Simulation summary

According to DFT (PBEsol), the BaCuSb (11-20) surface [P63/mmc] (film thickness 4.5 Å) has a calculated VBM–CBM gap of 0.8 eV.

At the TM level, the neutral platinum vacancy (site 4 of 4) in YSc2Pt9 [P4/mmm] (supercell size: 24 atoms) shows a near-Fermi-level density of states (DOS, window half-width ≈ 0.4 eV) of 0.617 states/eV per atom.

At the r2SCAN meta-GGA level, Bi [P63/mmc] shows a volume per atom of 45 Å3/atom. Measurements on Bi (R-3m) find a volume of 35.38 Å³/atom (diffraction).

At the HSE12s level, a neutral Sn-on-Cu antisite in Cu6SnO8 [Fm-3m] (30-atom cell) (remark: doubtful: the run may have ended in a false, metastable or unconverged electronic or spin state) shows a near-Fermi-level density of states (DOS, window half-width ≈ 0.4 eV) of 0.324 states/eV per atom.

At the HSE12s level, the LaLuO3 (0001) surface [R-3] (film thickness 10.2 Å) shows a calculated minimum direct energy gap of 3.173 eV. As measured, LaLuO3 (Pnma) has an optical gap of 5.6 eV (at an unstated temperature, on a single crystal).

At the HSE06 hybrid DFT level, the TiNb2Mo4Al (10-10) surface [R-3m] (film thickness 6.5 Å) (remark: doubtful: it includes the strain energy of another functional's geometry) shows an E_surf of 2.7 J m-2.

According to PET-OMat-S (machine-learned potential), the HgZnSeTe (100) surface [Pmn21] (film thickness 4.3 Å) has an E_surf of 0.1 J m-2.

At the DFT (PBEsol) level, the MgCu2In (110) surface [Fm-3m] (film thickness 8.9 Å) shows an E_surf of 0.9 J m-2.

At the r2SCAN meta-GGA level, a slab model of the (100) surface of TiCoPtGa (roughly 10 Å in thickness, outermost Ga sites occupied by Al) shows a near-Fermi-level density of states (DOS, window half-width ≈ 0.2 eV) of 0.695 states/eV per atom.

According to DFT (PBEsol), chromium-site nickel in Y2CrFe [R3m] (substitution level 1/7) has a near-Fermi-level density of states (DOS, window half-width ≈ 0.4 eV) of 1.184 states/eV per atom.

At the OFR2 level, the neutral yttrium vacancy (next to 12 Mg and 4 Y) in CaMg8Y3 [P3m1] (supercell size: 36 atoms) shows a near-Fermi-level density of states (DOS, window half-width ≈ 0.4 eV) of 0.908 states/eV per atom.

According to DFT (PBEsol), antimony-site indium in Zr6RhSb2 [P31m] (substitution level 1/6) has an energy of substitution of 1.5 eV.

At the r2SCAN meta-GGA level, the (110) surface of TiPtCuAl [F-43m] (4.3 Å film) shows an E_vac − E_F of 4.5 eV.

According to r²SCAN+rVV10, scheelite-type ZrSiO4 has a calculated widest gap in the density of states around E_F of 4.778 eV and a calculated energy separation between the highest filled and lowest empty states of 4.778 eV. When ZrSiO4 (amorphous) is measured, the band gap is 6.0 eV.

According to DFT (PBEsol), Mn6Ge2P [P-62m] has a near-Fermi-level density of states (DOS, window half-width ≈ 0.4 eV) of 0.844 states/eV per atom, a degree of spin polarisation around E_F of 43.99 % and a highest spin moment of any atom of 2.631 Bohr magnetons.

According to r2SCAN meta-GGA, Zn4SiGe3O12 [R3] has a calculated VBM–CBM gap of 2.9 eV.

According to DFT (PBEsol), phosphorus-site silicon in CsGaP [Immm] (substitution level 1/10) has an energy of substitution of 1.6 eV.

According to HSE06 hybrid DFT, selenium-site arsenic in AgIn5S4Se4 [P-42m] (substitution level 1/8) (remark: doubtful: it includes the strain energy of another functional's geometry) has an energy of substitution of 1.7 eV.

At the DFT (PBEsol) level, the (11-20) surface of Zn4SSe3 [P3m1] (3.9 Å film) shows a calculated VBM–CBM gap of 2.9 eV.

At the r²SCAN+SOC level, a neutral Mg vacancy in MgIr3 [I4/mmm] (32-atom cell) shows a near-Fermi-level density of states (DOS, window half-width ≈ 0.4 eV) of 0.726 states/eV per atom.

According to HSE06 hybrid DFT, neutral antisite selenium on the gold sublattice (2-fold site) in ScAuOSe [P21] (supercell size: 32 atoms) (remark: doubtful) has a total spin moment per cell of 0.000 Bohr magnetons and a highest spin moment of any atom of 0.000 Bohr magnetons.

According to HSE06 hybrid DFT, the NiCu (001) surface [I41/amd] (film thickness 5.2 Å) (remark: doubtful) has an E_vac − E_F of 4.2 eV.

According to DFT (PBEsol), neutral antisite copper on the aluminum sublattice (14-fold site) in IrCuAl2 [Cmme] (relative to the pure elements, supercell of 32 atoms) has an energy of formation of 1.4 eV.

At the OFR2 level, the Ga2GeS (110) surface [I-42d] (film thickness 7.9 Å) shows a calculated VBM–CBM gap of 1.1 eV.